Calculated properties

crystal & symmetry & case & experimental value & method & remark & result \\
\hline
trigonal CuBiNF & P3m1, no. 156 & - & - & WC & - & wavenumber of the lowest-lying optical phonon at the Brillouin zone centre (negative if imaginary) 15.39 1/cm \\
tetragonal KCuVN₂ & P4̄m2, no. 115 & - & - & r²SCAN & - & DOS near E_F (about ±0.2 eV) 0.252 states/eV per atom; spin polarization P close to the Fermi level 96.21 %; highest spin magnetic moment among all atomic sites 1.106 μ_B \\
B2 CoAl & Pm-3m & - & - & WC & - & average volume per atom 11.2 Å3/atom \\
In2NiSn & P3m1 & - & - & r²SCAN & - & calculated E_g 0.00 eV \\
KInS2 & R-3m & - & - & rSCAN & - & harmonic mean of the directional hole effective masses 0.713 mₑ \\
rhombohedral CdPbSSe & R3m, no. 160 & -0.8% biaxial strain in the (0001) plane & - & GGA-PBEsol & - & strain component in the direction normal to (0001) 0.907 % \\
SnGeSi & Pmm2 & +1.5% uniaxial strain along [001] & - & r²SCAN & - & largest Si–ligand distance in the first coordination shell 2.594 Å; mean transverse strain ε_trans -0.405 % \\
trigonal TaSnTe₄ & P3m1, no. 156 & - & - & LAK & doubtful: it includes the strain energy of another functional's geometry & ΔH_f -0.02 eV per atom \\
hexagonal BP & P6̄m2, no. 187 & - & BP (F-43m): formation enthalpy -115 kJ/mol (give or take 0.024, from β-rhombohedral boron and white phosphorus, at 298 K, by fluorine combustion calorimetry) & SevenNet-l3i5 (machine-learned potential) & doubtful: it relaxed to a cell whose proportions differ from the given one's by over 8% & ΔH_f 1.02 eV per atom \\
Mo₂SSe₃ & - & isolated sheet & - & GGA-PBE & doubtful & electron affinity χ 3.68 eV \\
ilmenite-type MnNiO₃ & - & +1.5% uniaxial strain along [1-100] & - & r²SCAN & not the ground state; doubtful & CBM effective mass 1.74 mₑ \\
trigonal ZrSe₂ & P3̄m1, no. 164 & - & - & optB88-vdW & - & G_Hill 21.87 GPa; Young's modulus (Voigt–Reuss–Hill average) 53.69 GPa; elastic tensor component C11 108.9 GPa; elastic tensor component C12 23.37 GPa; elastic tensor component C13 9.27 GPa \\